Simulation summary

With SevenNet-l3i5 (machine-learned potential), we obtain for ZrHfCN [P4/mmm] an arithmetic mean of the Voigt and Reuss shear moduli of 148.2 GPa, a Young's modulus E in the Hill approximation of 372.6 GPa, a C11 of 447.3 GPa, a C12 of 190.8 GPa, a C13 of 130.8 GPa and a C33 of 504.5 GPa. With Stillinger-Weber (force field), we obtain for Hg3S2Se [P3m1] (P = 3 GPa) an arithmetic mean of the Voigt and Reuss shear moduli of 22.30 GPa, a Young's modulus E in the Hill approximation of 60.60 GPa, a C11 of 104.2 GPa, a C12 of 57.06 GPa, a C13 of 53.46 GPa and a C33 of 107.7 GPa. Calculations on Hf2Ti2VSi3 [Pm] with PET-OMat-S (machine-learned potential) yield an arithmetic mean of the Voigt and Reuss shear moduli of 63.96 GPa and a Young's modulus E in the Hill approximation of 166.4 GPa. With MACE-MPA-0 (machine-learned potential), we obtain for FeNi3S8 [R-3] an arithmetic mean of the Voigt and Reuss shear moduli of 66.27 GPa, a Young's modulus E in the Hill approximation of 166.6 GPa, a C11 of 207.6 GPa, a C12 of 72.39 GPa, a C13 of 66.80 GPa and a C33 of 200.8 GPa. With SevenNet-0 (machine-learned potential), we obtain for BaSrZrNbO6 [P4mm] an arithmetic mean of the Voigt and Reuss shear moduli of 71.34 GPa, a Young's modulus E in the Hill approximation of 184.7 GPa, a C11 of 283.2 GPa, a C12 of 83.35 GPa, a C13 of 84.08 GPa and a C33 of 280.1 GPa. In the lab, Si (Fd-3m) shows a shear modulus of 66.6 GPa (isotropic aggregate from single-crystal elastic data), a Young's modulus of 162 GPa and a longitudinal speed of sound of 8.43 km/s (approximate, anisotropic). In the lab, Si (diamond cubic, Fd-3m) shows a Poisson's ratio of 0.28 (300 K, (100) orientation). In the lab, Si (diamond, Fd-3m) shows a Knoop hardness of 1150 kgf/mm² (300 K). Calculations on silicon (Si) [Ia-3] with spline MEAM (force field) yield an arithmetic mean of the Voigt and Reuss shear moduli of 83.09 GPa, a Young's modulus E in the Hill approximation of 213.4 GPa, a total energy with respect to the Cmcm structure of -35.09 meV/atom, a ν_VRH of 0.284, a Vickers hardness predicted by an empirical model of 12.55 GPa and a speed of sound (longitudinal, polycrystalline) of 10.08 km/s. Calculations on YPbPS [P4/mmm] with RPBE yield an arithmetic mean of the Voigt and Reuss shear moduli of 40.46 GPa, a Young's modulus E in the Hill approximation of 100.5 GPa, a C11 of 124.4 GPa, a C12 of 57.40 GPa, a C13 of 20.38 GPa and a C33 of 140.0 GPa. As measured, unstrained MgO (periclase, Fm-3m) has a shear modulus of 130.8 GPa (single crystal, 298 K, Hill average from single-crystal moduli). As measured, unstrained MgO (rock-salt, Fm-3m) has a Young's modulus of 300 GPa. Calculations on B4 magnesium oxide (at the lattice parameters of ZnO) with DFT (PBEsol) yield an arithmetic mean of the Voigt and Reuss shear moduli of 49.02 GPa, a Young's modulus E in the Hill approximation of 130.0 GPa, a C11 of 198.9 GPa, a C12 of 102.4 GPa and a C13 of 86.43 GPa. Experimentally, HgSe (F-43m) has a shear modulus of 14.8 GPa (isotropic average of measured elastic constants). With PET-OMAD-S (machine-learned potential), we obtain for wurtzite mercury selenide an arithmetic mean of the Voigt and Reuss shear moduli of 12.65 GPa, a Young's modulus E in the Hill approximation of 34.96 GPa, a C11 of 66.71 GPa, a C12 of 44.53 GPa, a C13 of 35.80 GPa and a C33 of 79.04 GPa. With PET-MAD-S 1.6 (machine-learned potential), we obtain for Li3NbS4 [P-43m] an arithmetic mean of the Voigt and Reuss shear moduli of 3.51 GPa, a Young's modulus E in the Hill approximation of 9.57 GPa, a C11 of 26.17 GPa, a C12 of 4.30 GPa, a C44 of 1.23 GPa and a ν_VRH of 0.362. Calculations on Cs2LiSbBr6 [P4/mmm] with SevenNet-0 (machine-learned potential) yield an arithmetic mean of the Voigt and Reuss shear moduli of 7.63 GPa, a Young's modulus E in the Hill approximation of 19.97 GPa, a C11 of 41.65 GPa, a C12 of 13.30 GPa, a C13 of 10.25 GPa and a C33 of 18.81 GPa. With PET-MAD-S 1.6 (machine-learned potential), we obtain for LaYP2 [P4/mmm] an arithmetic mean of the Voigt and Reuss shear moduli of 53.89 GPa, a Young's modulus E in the Hill approximation of 131.3 GPa, a C11 of 143.2 GPa, a C12 of 66.94 GPa, a C13 of 21.75 GPa and a C33 of 190.8 GPa. With PET-MAD-S 1.6 (machine-learned potential), we obtain for Mg3GaAs [Pm-3m] an arithmetic mean of the Voigt and Reuss shear moduli of 15.07 GPa, a Young's modulus E in the Hill approximation of 39.87 GPa, a C11 of 87.33 GPa, a C12 of 12.69 GPa, a C44 of 7.33 GPa and a ν_VRH of 0.323. With SevenNet-0 (machine-learned potential), we obtain for Sr2NbSnO6 [P4/mmm] an arithmetic mean of the Voigt and Reuss shear moduli of 69.87 GPa, a Young's modulus E in the Hill approximation of 179.8 GPa, a C11 of 275.4 GPa, a C12 of 65.07 GPa, a C13 of 76.53 GPa and a C33 of 276.3 GPa. Calculations on HfTi3Si2Ge2 [Pmm2] with PET-OMAD-S (machine-learned potential) yield an arithmetic mean of the Voigt and Reuss shear moduli of 40.73 GPa, a Young's modulus E in the Hill approximation of 110.3 GPa, a ν_VRH of 0.354, a speed of sound (longitudinal, polycrystalline) of 5.108 km/s, a speed of sound (shear waves, polycrystal) of 2.427 km/s and a Debye temperature from elastic constants of 324.5 K. With MEAM (force field), we obtain for Pt2Cu3 [R-3m] an arithmetic mean of the Voigt and Reuss shear moduli of 55.45 GPa, a Young's modulus E in the Hill approximation of 151.6 GPa, a C11 of 299.1 GPa, a C12 of 159.1 GPa, a C13 of 143.1 GPa and a C33 of 235.6 GPa. Calculations on GdYO2 [R3m] with MACE-MPA-0 (machine-learned potential) yield an arithmetic mean of the Voigt and Reuss shear moduli of 30.00 GPa, a Young's modulus E in the Hill approximation of 80.33 GPa, a C11 of 135.4 GPa, a C12 of 77.33 GPa, a C13 of 50.15 GPa and a C33 of 126.9 GPa. Calculations on MgSnN2 [R3m] with DFT (PBE) yield an arithmetic mean of the Voigt and Reuss shear moduli of 54.30 GPa, a Young's modulus E in the Hill approximation of 140.6 GPa, a C11 of 212.7 GPa, a C12 of 82.15 GPa, a C13 of 53.40 GPa and a C33 of 221.3 GPa. With SevenNet-l3i5 (machine-learned potential), we obtain for Cd4Ga2O7 [P63/mmc] an arithmetic mean of the Voigt and Reuss shear moduli of 12.40 GPa, a Young's modulus E in the Hill approximation of 35.98 GPa, a C11 of 123.0 GPa, a C12 of 115.7 GPa, a C13 of 103.6 GPa and a C33 of 236.1 GPa. Calculations on InGa2As3 [P3m1] with PET-OMAD-S (machine-learned potential) yield an arithmetic mean of the Voigt and Reuss shear moduli of 30.52 GPa, a Young's modulus E in the Hill approximation of 78.11 GPa, a C11 of 104.5 GPa, a C12 of 38.01 GPa, a C13 of 32.02 GPa and a C33 of 119.3 GPa. With SevenNet-0 (machine-learned potential), we obtain for SnGe2Si3N8 [Pm] an arithmetic mean of the Voigt and Reuss shear moduli of 68.97 GPa, a Young's modulus E in the Hill approximation of 183.1 GPa, a ν_VRH of 0.328, a Vickers hardness predicted by an empirical model of 10.41 GPa, a speed of sound (longitudinal, polycrystalline) of 7.786 km/s and a speed of sound (shear waves, polycrystal) of 3.941 km/s. Calculations on Ir7GeSi [P3m1] with MACE-MPA-0 (machine-learned potential) yield an arithmetic mean of the Voigt and Reuss shear moduli of 58.08 GPa, a Young's modulus E in the Hill approximation of 162.3 GPa, a C11 of 428.4 GPa, a C12 of 317.4 GPa, a C13 of 207.1 GPa and a C33 of 249.7 GPa. In the lab, Hf (P63/mmc) shows a Young's modulus of 137 GPa (polycrystal, 298 K). In the lab, Hf (hcp, P63/mmc) shows a shear modulus of 55.8 GPa and a Poisson's ratio of 0.289. With PET-MAD-S 1.6 (machine-learned potential), we obtain for hafnium (Hf) [Fm-3m] an arithmetic mean of the Voigt and Reuss shear moduli of 27.69 GPa, a Young's modulus E in the Hill approximation of 74.10 GPa, a C11 of 85.87 GPa, a C12 of 71.42 GPa, a C44 of 61.86 GPa and a ν_VRH of 0.338. Calculations on Ba2TiNbO6 [Fm-3m] with MACE-MPA-0 (machine-learned potential) yield an arithmetic mean of the Voigt and Reuss shear moduli of 87.37 GPa, a Young's modulus E in the Hill approximation of 220.9 GPa, a C11 of 267.3 GPa, a C12 of 100.7 GPa, a C44 of 90.20 GPa and a ν_VRH of 0.264. With PET-MAD-S 1.6+D3(BJ) (machine-learned potential), we obtain for GeSi3O8 [P2/m] an arithmetic mean of the Voigt and Reuss shear moduli of 200.4 GPa, a Young's modulus E in the Hill approximation of 486.5 GPa, a ν_VRH of 0.214, a speed of sound (longitudinal, polycrystalline) of 10.64 km/s, a speed of sound (shear waves, polycrystal) of 6.417 km/s and a Debye temperature from elastic constants of 1052 K. Calculations on FeCoB [Ima2] with MACE-MPA-0 (machine-learned potential) yield an arithmetic mean of the Voigt and Reuss shear moduli of 150.3 GPa and a Young's modulus E in the Hill approximation of 372.9 GPa. With PET-OMat-S (machine-learned potential), we obtain for barium indium niobate (Ba2InNbO6) [P4/mmm] an arithmetic mean of the Voigt and Reuss shear moduli of 74.93 GPa, a Young's modulus E in the Hill approximation of 188.5 GPa, a C11 of 256.6 GPa, a C12 of 83.82 GPa, a C13 of 76.41 GPa and a C33 of 193.8 GPa. Experimentally, Hg0.8Cd0.2Te (alloy, F-43m) has a Young's modulus of 48.1 GPa (single crystal, (111) face, Bridgman-grown). With MACE-MPA-0+D3(BJ) (machine-learned potential), we obtain for Hg4CdTe5 [Imm2] an arithmetic mean of the Voigt and Reuss shear moduli of 12.43 GPa, a Young's modulus E in the Hill approximation of 33.69 GPa, a ν_VRH of 0.356, a speed of sound (longitudinal, polycrystalline) of 2.756 km/s, a speed of sound (shear waves, polycrystal) of 1.304 km/s and a Debye temperature from elastic constants of 133.2 K. With PET-OMAD-S (machine-learned potential), we obtain for WZr2SnS8 [C2/m] an arithmetic mean of the Voigt and Reuss shear moduli of 22.60 GPa and a Young's modulus E in the Hill approximation of 54.81 GPa. Calculations on Zr2SSe3 [P3m1] with GFN1-xTB (tight binding) (remark: doubtful: it relaxed to a cell whose proportions differ from the given one's by over 8%) yield an arithmetic mean of the Voigt and Reuss shear moduli of 16.12 GPa, a Young's modulus E in the Hill approximation of 42.85 GPa, a C11 of 90.57 GPa, a C12 of 27.91 GPa and a C13 of 23.73 GPa. Calculations on Fe2CoPdNi4 [C2/m] with EAM (force field) yield an arithmetic mean of the Voigt and Reuss shear moduli of 58.64 GPa, a Young's modulus E in the Hill approximation of 155.6 GPa, a ν_VRH of 0.327, a speed of sound (longitudinal, polycrystalline) of 5.019 km/s, a speed of sound (shear waves, polycrystal) of 2.545 km/s and a Debye temperature from elastic constants of 373.7 K. Calculations on Sc2GaAlN4 [P4/mmm] with PET-OMat-S+D3(BJ) (machine-learned potential) yield an arithmetic mean of the Voigt and Reuss shear moduli of 155.1 GPa, a Young's modulus E in the Hill approximation of 373.2 GPa, a C11 of 453.8 GPa, a C12 of 70.27 GPa, a C13 of 118.7 GPa and a C33 of 363.6 GPa.